Simulation summary

Compound  Symmetry  System  Functional  Remark  Result  experimental value
O3-type sodium titanium disulfide  -  -  HSE06  doubtful: it includes the strain energy of another functional's geometry  formation energy -1.5 eV/atom  -
ordered Ga<sub>0.75</sub>Al<sub>0.25</sub>P  I2<sub>1</sub>2<sub>1</sub>2<sub>1</sub>, no. 24  neutral phosphorus vacancy defect (Vac<sub>P</sub>) (next to 4 Ga), supercell of 32 atoms  MS1  doubtful  net spin moment of the cell 0.926 μB  -
La<sub>4</sub>GeP<sub>2</sub>  Cmcm, no. 63  (010) surface, 13.7 Å thin film  r2SCAN  -  surface energy 1.1 J/m2  -
NiAs-type scandium monotelluride  -  antimony-for-scandium substitution (Sb<sub>Sc</sub>), on 1 of 18 sublattice sites  PBEsol  -  density of states within about 0.4 eV of the Fermi level 0.789 states/eV per atom  -
Ti<sub>3</sub>RuPd<sub>4</sub>  P4/mmm, no. 123  -  PET-OMAD-S (machine-learned potential)  -  elastic constant C44 70.70 GPa; Poisson's ratio (Hill average) 0.361; longitudinal speed of sound in a polycrystal 5.199 km/s; transverse speed of sound in a polycrystal 2.427 km/s; elastic Debye temperature 331.9 K  -
HfS2  R-3m  sheet, 4 layers  HSE12  -  theoretical band gap 2.3 eV  HfS2 (P-3m1): band gap = 2.06 eV (an indirect gap, at 20 K, by optical transmittance and thermoreflectance, on a single crystal)
Ca<sub>3</sub>SbBr<sub>3</sub>  Pm-3m, no. 221  neutral antimony vacancy defect (Vac<sub>Sb</sub>), relative to the pure elements, supercell of 28 atoms  LDA  doubtful: it includes the strain energy of another functional's geometry  formation energy 4.1 eV  -
HgZn<sub>2</sub>S<sub>3</sub>  R3m, no. 160  -  Stillinger-Weber (force field)  -  bulk modulus 86 GPa  -
ordered ZrS<sub>0.5</sub>Se<sub>1.25</sub>Te<sub>0.25</sub>  P3m1, no. 156  -  LDA  -  density of states within about 0.4 eV of the Fermi level 0.197 states/eV per atom  -
CoAgCu<sub>4</sub>  P4mm, no. 99  (110) surface, 3.7 Å thin film  HISS  -  density of states within about 0.2 eV of the Fermi level 0.236 states/eV per atom; largest spin moment on one atom 1.986 μB  -
ordered LaSe<sub>0.5</sub>S<sub>0.5</sub>Te<sub>2</sub>  Amm2, no. 38  free-standing 2D crystal, 1L  r²SCAN+D3(BJ)  -  formation energy -1.4 eV/atom  -
V<sub>2</sub>Ru<sub>2</sub>Ga  Cmcm, no. 63  (110) surface, 11.9 Å thin film  LDA  doubtful: it includes the strain energy of another functional's geometry  surface energy 3.3 J/m2  -
La<sub>3</sub>B<sub>4</sub>  Immm, no. 71  (100) surface, 7.9 Å thin film  HSE06  -  density of states within about 0.2 eV of the Fermi level 0.444 states/eV per atom  -
HfTiGe4  C2/m  (110) surface, 11.8 Å film  PBEsol  -  mean distance to the nearest neighbour 2.683 Å; distance between the film's outermost nuclei 10.56 Å; shortest distance between two atoms 2.528 Å  -
Ni4Co8Pd3Pt  P3m1  -  HSE06  -  magnetic moment 1.4 μB/atom  -
La<sub>3</sub>W<sub>2</sub>N<sub>6</sub>  I4/mmm, no. 139  (101) surface, 11.7 Å thin film  N12  -  work function 2.6 eV  -